Zn2GeO4 in I-42d was studied in WC (remark: doubtful: it includes the strain energy of another functional's geometry), where its formation energy equals -1.56 eV/atom.
tetragonal La<sub>2</sub>AsTe in P4/mmm was studied in DFT-r2SCAN, where its density of states within about 0.4 eV of the Fermi level equals 0.452 states/eV per atom.
Within HSEsol, the (11-20) hexagonal CaBa<sub>3</sub> surface in P-6m2 (8.4 Å thick) (remark: doubtful: it includes the strain energy of another functional's geometry) is found to have a surface energy of 0.34 J/m2.
Within DFT-PBEsol, the (100) surface of LaSnSe in I4/mmm (4.2 Å film) is found to have a surface energy of 0.76 J/m2.
Within DFT-HSE06, sulfur substituting for selenium (S<sub>Se</sub>) (site 1 of 2) in monoclinic Hg<sub>3</sub>Tl<sub>2</sub>Se<sub>4</sub> in C2/c (site fraction 1/16) is found to have a substitution energy of 0.14 eV.
Within DFT-r2SCAN, a (100) slab of Rh<sub>5</sub>V<sub>4</sub> (approx. thickness: 8 Å, orientation: {110} (parent cubic basis), substitution: Ir for outermost Rh) is found to have a density of states within about 0.2 eV of the Fermi level of 1.022 states/eV per atom.
Cadmium substituting for indium (Cd<sub>In</sub>) in tetragonal GaInPd<sub>2</sub> in P4/mmm (site fraction 1/8) was studied in DFT-HSE06, where its density of states within about 0.4 eV of the Fermi level equals 0.263 states/eV per atom.
Within DFT-PBEsol, monoclinic BiSc<sub>3</sub>S<sub>6</sub> in P2<sub>1</sub>/m is found to have a volume of 20.3 Å³/atom.
A neutral aluminum vacancy defect (Vac<sub>Al</sub>) (site 2 of 5) in tetragonal Al<sub>7</sub>GaLa<sub>2</sub> in P-4m2 (30-atom supercell, referenced to the pure elements) was studied in MS1 (remark: doubtful: it includes the strain energy of another functional's geometry), where its formation energy equals 0.63 eV.
Within DFT-r2SCAN, Ni7RhPd2 in C2 is found to have a mean distance from Rh to its 12 nearest neighbours of 2.545 Å and a mean distance from Ni to its 12 nearest neighbours of 2.556 Å.
Zn substituting for Ga in FeRhCoGa in F-43m (1 in 8) was studied in DFT-r2SCAN (remark: doubtful: the average over energy may be far from the value at the Fermi level itself, and can even change the other way), where its density of states within about 0.4 eV of the Fermi level equals 0.252 states/eV per atom and its spin polarisation near the Fermi level equals 33.37 %.
Within DFT-HSE06, Co2Ni3Pt5Cu6 in P1 is found to have a density of states within about 0.4 eV of the Fermi level of 0.322 states/eV per atom, a spin polarisation near the Fermi level of -13.64 % and a largest spin moment on one atom of 2.411 μB.
Within SevenNet-l3i5 (machine-learned potential), orthorhombic Cu<sub>6</sub>NiGe in Amm2 is found to have a volume of 12.0 Å³/atom.
the (110) tetragonal CoRh surface in I4<sub>1</sub>/amd (9.0 Å thick) was studied in DFT-HSE06 (remark: doubtful: it includes the strain energy of another functional's geometry), where its surface energy equals 1.95 J/m2.
Within DFT-r2SCAN, monoclinic AlGa<sub>6</sub>P<sub>2</sub>As<sub>5</sub> in Cm is found to have a lattice constant a of 17.28 Å, a lattice constant b of 3.965 Å and a lattice constant c of 9.708 Å.
The (11-20) surface of MgY2GeO6 in R-3 (10.8 Å film) was studied in DFT-HSE06, where its mean distance to the nearest neighbour equals 1.952 Å, its distance between the film's outermost nuclei equals 10.00 Å and its shortest distance between two atoms equals 1.809 Å.
Within DFT-r2SCAN, SrRh2Ga2 in Fddd is found to have a lattice constant a of 5.790 Å, a lattice constant b of 10.51 Å, a lattice constant c of 13.40 Å, a density of 7.053 g/cm³, a mean distance to the nearest neighbour of 2.588 Å and a shortest distance between two atoms of 2.412 Å. Measurements on it find a = 5.732, b = 10.513, c = 13.437 Å (X-ray diffraction, on the paper's own axes).
Within DFT-r2SCAN, gallium substituting for indium (Ga<sub>In</sub>) (site 7 of 7) in monoclinic In<sub>7</sub>P<sub>2</sub>As<sub>4</sub>Sb in Cm (site fraction 1/21) is found to have a substitution energy of 0.00 eV.
scheelite-type VLuO<sub>4</sub> in I4<sub>1</sub>/a was studied in CHGNet 0.3.0+D3(BJ) (machine-learned potential), where its volume equals 11.4 Å³/atom. As measured, VLuO4 (I41/amd) has a volume of 12.80 Å³/atom (298 K, diffraction).
the (010) orthorhombic MgBaS<sub>2</sub> surface in Pmmn (12.5 Å thick) was studied in DFT-HSE06, where its electron affinity equals 2.18 eV.
Within DFT (LDA), the (11-20) trigonal WNbTa<sub>2</sub>C<sub>2</sub> surface in P3m1 (9.3 Å thick) is found to have a computed band gap of 0.00 eV.
Within rVV10, Se substituting for Cl (site 2 of 3) in MoSCl3 in P-1 (1 in 24) is found to have a substitution energy of 1.18 eV.
Within DFT-r2SCAN, boron substituting for carbon (B<sub>C</sub>) in hexagonal V<sub>4</sub>C<sub>2</sub>PS in P-6m2 (site fraction 1/8) is found to have a lattice constant a of 3.099 Å, a lattice constant c of 10.73 Å, a mean distance from the doped site to its 6 nearest neighbours of 2.125 Å and a change in volume per atom of 0.356 %.
Within DFT-HSE06, monoclinic Sn<sub>2</sub>SeS in Pm (remark: doubtful: it includes the strain energy of another functional's geometry) is found to have an energy of mixing from SnSe and SnS in the Cmcm structure of 3.009 meV/atom.
Within BEEF-vdW, antimony substituting for tin (Sb<sub>Sn</sub>) in rhombohedral SnGe<sub>11</sub> in R3 (site fraction 1/4) (remark: doubtful: it includes the strain energy of another functional's geometry) is found to have a substitution energy of 0.39 eV.
The (010) surface of Ni2GeSi in Pmc21 (16.9 Å film) was studied in DFT-r2SCAN, where its surface energy equals 2.17 J/m2.
trigonal AlInSrGe<sub>2</sub> in P3m1 was studied in DFT-PBEsol, where its density of states within about 0.2 eV of the Fermi level equals 0.129 states/eV per atom, its shear modulus (Hill average) equals 29.81 GPa, its Young's modulus (Hill average) equals 75.16 GPa, its elastic constant C11 equals 104.9 GPa, its elastic constant C12 equals 35.99 GPa and its elastic constant C13 equals 27.81 GPa.
Ge5Se5S in Cm was studied in DFT-PBEsol, where its density equals 5.559 g/cm³, its mean distance to the nearest neighbour equals 2.592 Å, its lattice constant a equals 6.601 Å, its lattice constant b equals 11.38 Å, its lattice constant c equals 6.677 Å and its β of the conventional cell equals 109.8 °.
Within TASK, the (001) cubic SnNb<sub>4</sub>Se<sub>8</sub> surface in F-43m (10.5 Å thick) is found to have a computed band gap of 0.34 eV.
Within DFT-r2SCAN, monoclinic MoVSiGe<sub>3</sub> in Cm is found to have a density of 7.592 g/cm³, a mean distance to the nearest neighbour of 2.618 Å, a lattice constant a of 8.089 Å, a lattice constant b of 4.613 Å, a lattice constant c of 9.212 Å and a β of the conventional cell of 90.10 °.
Within DFT-PBEsol, hexagonal Au<sub>3</sub>La in P6<sub>3</sub>/mmc is found to have a volume of 21.6 Å³/atom.
Within DFT-HSE06, gallium substituting for silicon (Ga<sub>Si</sub>) in tetragonal ZnAg<sub>2</sub>SiTe<sub>4</sub> in I-4 (site fraction 1/5) is found to have a computed widest gap near the Fermi level of 1.473 eV and a computed gap between filled and empty levels of 0.000 eV.